At the WC level, CuSr₂O₂I [R3̄m] (under biaxial strain of -1.6% in the (0001) plane) shows an energy relative to the unstrained cell of 3.917 meV/atom and a mean in-plane stress, positive in tension of -1.718 GPa. At the r2SCAN meta-GGA level, Rh₂CrCa [P4/mmm] (under an applied pressure of 6 GPa) shows a net moment of 0.64 μB/atom. At the PET-MAD-S 1.6 (machine-learned potential) level, KFr₃Br₄ [Cmmm] (under uniaxial strain of -1.5% in the [010] direction) (remark: doubtful: it relaxed to a cell whose proportions differ from the given one's by over 8%) shows a volume of 47.2 Å³/atom. At the r2SCAN meta-GGA level, AuLi₄Mn [Cmmm] (remark: not the ground state) shows an energy of formation of -0.18 eV/atom. At the SevenNet-0 (machine-learned potential) level, Al₂Ti₂C₃ [C2/m] shows a volume of 11.7 Å³/atom. According to r2SCAN meta-GGA, AlTi₂C MAX phase [P6₃/mmc] (under biaxial strain of +4.5% in the (101̄0) plane) has a density of states within about 0.2 eV of the Fermi level of 0.344 states/eV per atom, an energy relative to the unstrained cell of 54.75 meV/atom and a mean in-plane stress, positive in tension of 12.83 GPa. According to HSE06 hybrid DFT, AlAu₂Mg [Fm3̄m] has a density of states within about 0.2 eV of the Fermi level of 0.211 states/eV per atom. Experiment gives unstrained SnO2 (rutile, P42/mnm) a band gap of 3.5 eV. According to HSEsol, rutile SnO2 [P42/mnm] (-1.5% biaxial strain in the (100) plane) has a calculated smallest direct gap of 2.977 eV. According to DFT-LDA, Pb₂Li₂Se₃ [C2/m] has a volume of 23.4 Å³/atom. According to PBEsol+U, NiGaF5 [Immm] (remark: doubtful) has a hole mass (harmonic mean over directions) of 5.138 m_e. Experiment gives FeOCl (Pmmn) a density of 3.606 g/cm³ (single crystal, X-ray density). According to rVV10, iron oxychloride [P2/c] has a density of 3.663 g/cm³, a mean distance to the nearest neighbour of 2.065 Å, a lattice constant a of 3.410 Å, a lattice constant b of 7.798 Å, a lattice constant c of 4.959 Å and a β of the conventional cell of 132.4 °. At the LAK level, cobalt metaphosphate [P3̄1m] (lattice parameters set to CoAs₂O₆ values) shows a largest spin moment on one atom of 2.771 μB. At the DFT-LDA level, 1T-niobium disulfide shows a density of states within about 0.2 eV of the Fermi level of 0.611 states/eV per atom and a mean Fermi velocity of 4.417 10⁵ m/s. According to SevenNet-l3i5 (machine-learned potential), InTlKF₇ [Immm] (Imm2 site ordering, fraction of unlike pairs = 100%) has a highest zone-centre vibration of the computed cell of 533.6 cm⁻¹ and an energy relative to the Amm2 order of -4.153 meV/atom. When Ca3Si0.5Ge0.5O (alloy, Pnma) is measured, the band gap is 0.84 eV (diffuse reflectance). At the BEEF-vdW level, ordered Ca₃Si₀.₅Ge₀.₅O [P4/mmm] (remark: doubtful: the gap is so narrow that the bands may be crossed or inverted) shows a calculated smallest direct gap of 0.051 eV. At the DFT-LDA level, AlMoTi₂ [P4/mmm] shows a volume of 15.2 Å³/atom.